Within r²SCAN, La$_2$AcTaNb$_2$O$_{12}$ in Cc is found to have an electronic permittivity by r2SCAN of 4.84.
Within r²SCAN, Na2SbAsSe4 in C2 is found to have an electronic permittivity by r2SCAN of 9.24.
Within r²SCAN, Ta4K3RbO12 in Im-3m is found to have an electronic permittivity by r2SCAN of 4.88.
MgCdSn2P4 in I-4 was studied in r²SCAN, where its electronic permittivity by r2SCAN equals 9.16.
Within r²SCAN, InS in P6$_3$/mmc is found to have an electronic permittivity by r2SCAN of 6.31.
Tl$_3$VO$_4$ in I-43m was studied in r²SCAN, where its electronic permittivity by r2SCAN equals 5.54.
Within r²SCAN, Bi2O3 in Fd-3m is found to have an electronic permittivity by r2SCAN of 4.90.
N-phase NaNbO$_3$ was studied in r²SCAN, where its electronic permittivity by r2SCAN equals 4.83.
GaVO4 in C2221 was studied in r²SCAN, where its electronic permittivity by r2SCAN equals 3.08.
Cs$_5$TlSc$_2$(BO$_3$)$_4$ in P1 was studied in r²SCAN, where its electronic permittivity by r2SCAN equals 2.81.
Within r²SCAN, beta-Na$_2$S$_2$ is found to have an electronic permittivity by r2SCAN of 3.79.
Cs$_4$Te$_3$SeS$_2$ in Pm was studied in r²SCAN, where its electronic permittivity by r2SCAN equals 5.54.
HfMo$_2$O$_8$ in P-3m1 was studied in r²SCAN, where its electronic permittivity by r2SCAN equals 3.53.
Within r²SCAN, NaLiV$_2$Mo$_2$O$_{12}$ in R3 is found to have an electronic permittivity by r2SCAN of 5.40.
ZrSn3O8 in Pmmm was studied in r²SCAN, where its electronic permittivity by r2SCAN equals 4.22.
Within r²SCAN, LiZnSiB$_6$ in Cmce is found to have an electronic permittivity by r2SCAN of 9.54.
Within r²SCAN, Be3Sn2P4Se in I-4m2 is found to have an electronic permittivity by r2SCAN of 8.75.
Within r²SCAN, TlSbO$_2$ in C2/c is found to have an electronic permittivity by r2SCAN of 5.33.
Within r²SCAN, Ga$_2$MoN$_4$ in R-3 is found to have an electronic permittivity by r2SCAN of 6.05.
MgAl$_2$SiN$_4$ in I-42m was studied in r²SCAN, where its electronic permittivity by r2SCAN equals 4.22.
Cs$_5$SnP$_3$ in P2$_1$/c was studied in r²SCAN, where its electronic permittivity by r2SCAN equals 6.08.
MgTi(PO$_4$)$_2$ in C2/m was studied in r²SCAN, where its electronic permittivity by r2SCAN equals 3.54.
MnTaTe in F-43m was studied in r²SCAN, where its electronic permittivity by r2SCAN equals 23.23.
Within r²SCAN, Pb$_2$ZrTiO$_6$ in R3m is found to have an electronic permittivity by r2SCAN of 6.11. Measurements on PbZr0.5Ti0.5O3 (perovskite, P4mm) find an electronic permittivity of 5.64 (film, spectroscopic ellipsometry).
HgMoAs2Se2 in P3m1 was studied in r²SCAN, where its electronic permittivity by r2SCAN equals 14.15.
Cd$_3$SeS$_2$ in Fdd2 was studied in r²SCAN, where its electronic permittivity by r2SCAN equals 5.83.
Within r²SCAN, Sc$_2$Zr$_8$Ir$_9$AuSb$_{10}$ in Cm is found to have an electronic permittivity by r2SCAN of 14.98.
LiInSe$_2$ in Fd-3m was studied in r²SCAN, where its electronic permittivity by r2SCAN equals 7.39.
K$_6$MgCl$_8$ in Fm-3m was studied in r²SCAN, where its electronic permittivity by r2SCAN equals 2.20.
Within r²SCAN, Ag$_2$CdGeTe$_4$ in I-42m is found to have an electronic permittivity by r2SCAN of 12.05.
Within r²SCAN, Cs$_2$Te$_2$S in Pnma is found to have an electronic permittivity by r2SCAN of 5.62.
Within r²SCAN, PbHg3Ti4O12 in Im-3 is found to have an electronic permittivity by r2SCAN of 7.80.